{"formula": "Ni2SnSb", "sg": "Pmmn", "xc": "DFT-PBEsol", "Debye temperature (elastic) [K]": 335.0}
{"formula": "Fe2ZrSi2", "sg": "I4/mmm", "case": "(100) facet, 7.6 Å slab", "xc": "DFT-PBEsol", "WF [eV]": 4.7}
{"formula": "tetragonal SrHfO3", "sg": "I4/mcm", "case": "Hf-site Ta, with 12.5% tantalum", "xc": "DFT-r2SCAN", "remark": "doubtful: the moment doesn't fit the electron count, so bands are partly filled on this k-mesh", "total spin magnetic moment of the cell [μB]": 0.556, "maximum site-projected spin moment [μB]": 0.177}
{"formula": "Ca3Mg4Sc", "sg": "P4/mmm", "case": "(110) facet, 10.7 Å slab", "xc": "DFT-PBEsol", "near-Fermi-level density of states (DOS, window half-width ≈ 0.2 eV) [states/eV per atom]": 1.047}
{"formula": "CsAuTe", "sg": "Pmma", "xc": "DFT-PBEsol", "enthalpy of formation [eV per atom]": -0.7}
{"formula": "HfTaNb6", "sg": "Amm2", "case": "neutral Ta-on-Nb antisite (site 2 of 4), 32-atom cell", "xc": "DFT-r2SCAN", "average outward relaxation of the first-neighbor shell around the defect [Å]": 0.012, "largest atomic shift in the host crystal [Å]": 0.027}
{"formula": "beta-MgAgSb", "xc": "OFR2", "calculated bandgap energy [eV]": 0.0, "lab value": "MgAgSb (I-4c2): band gap 0.16 eV (estimate from experiment)"}
{"formula": "Ba2SrCaS4", "sg": "P2/m", "xc": "DFT-PBEsol", "G_VRH [GPa]": 30.04, "E_Hill [GPa]": 75.29, "Hill-averaged Poisson ratio": 0.253}
{"formula": "Zn2Al7", "sg": "P-31m", "case": "(10-10) facet, 4.2 Å slab", "xc": "HISS", "remark": "doubtful: it includes the strain energy of another functional's geometry", "E_surf [J m⁻²]": 1.0}
{"formula": "Ca3Mg2Al", "sg": "P4/mmm", "xc": "DFT-r2SCAN", "unit cell dimension a [Å]": 3.905, "c-axis length [Å]": 11.49, "density [g/cc]": 1.855, "mean nearest-neighbor separation [Å]": 3.336, "shortest interatomic distance [Å]": 3.267}
{"formula": "TiNb2C", "sg": "Pmn2_1", "xc": "DFT-r2SCAN", "average bond length from Ti to its 2 closest atoms [Å]": 2.083}
{"formula": "Au2AgSn4", "sg": "R-3m", "case": "(10-11) facet, 11.6 Å slab", "xc": "DFT (LDA)", "near-Fermi-level density of states (DOS, window half-width ≈ 0.2 eV) [states/eV per atom]": 0.445}
{"formula": "Y2PtZn5", "sg": "P2_1/m", "xc": "DFT-PBEsol", "near-Fermi-level density of states (DOS, window half-width ≈ 0.4 eV) [states/eV per atom]": 0.488}
{"formula": "WMnPd14", "sg": "P4/mmm", "case": "neutral Pd vacancy defect (site 4 of 5), 32-atom supercell, elemental reference states", "xc": "r²SCAN+rVV10", "defect formation energy [eV]": 1.5}
{"formula": "K4AgCl5", "sg": "I4", "case": "(100) facet, 19.1 Å slab", "xc": "PBEsol+D3", "electron affinity χ [eV]": 1.9}
{"formula": "rock-salt CrN", "xc": "DFT-PBEsol", "remark": "not the ground state", "near-Fermi-level density of states (DOS, window half-width ≈ 0.4 eV) [states/eV per atom]": 1.028, "spin polarisation of the electronic states near the Fermi level [%]": 46.83, "maximum site-projected spin moment [μB]": 1.834, "lab value": "ordered moment 2.4 μB (for Cr, in the orthorhombic phase below the Néel point, by neutron diffraction)"}
{"formula": "Mg2CdTe3", "sg": "Cc", "case": "Te-site Bi (site 1 of 3), 1 out of 18", "xc": "DFT-PBEsol", "calculated largest energy gap near the Fermi level [eV]": 1.187, "calculated occupied-unoccupied gap [eV]": 0.000}
{"formula": "Ni2GeO4", "sg": "Fd-3m", "case": "Rh substituting for Ni, 1 in 8", "xc": "AM05", "total spin magnetic moment of the cell [μB]": 13, "maximum site-projected spin moment [μB]": 1.512}
{"formula": "Ge11Si", "sg": "C2", "case": "Si-site In, 1 out of 4", "xc": "DFT-PBEsol", "remark": "doubtful", "ΔE_sub [eV]": 0.5}
{"formula": "In2Ge", "sg": "Fm-3m", "xc": "DFT-PBEsol", "Fermi-surface average of vF [10⁵ m/s]": 9.051}
{"formula": "TiMo2Ga2", "sg": "P4/mbm", "case": "(100) facet, 10.0 Å slab", "xc": "DFT-PBEsol", "E_surf [J m⁻²]": 2.8}
{"formula": "HfSbSe4", "sg": "C2/m", "case": "two-dimensional structure, 2L", "xc": "DFT-r2SCAN", "remark": "doubtful", "WF [eV]": 5.8}
{"formula": "Rb6Li2Ag4BiSb3", "sg": "Cm", "xc": "DFT-HSE06", "atomic volume [A^3/atom]": 36}
{"formula": "Sn8Ge3Si5", "sg": "Pm", "case": "Sn-site Pb (site 7 of 8), 1 out of 16", "xc": "DFT-r2SCAN", "unit cell dimension a [Å]": 8.606, "b-axis length [Å]": 4.243, "c-axis length [Å]": 12.86, "mean dopant–neighbour distance over the 4 closest atoms [Å]": 2.784, "relative change in mean atomic volume [%]": 0.526}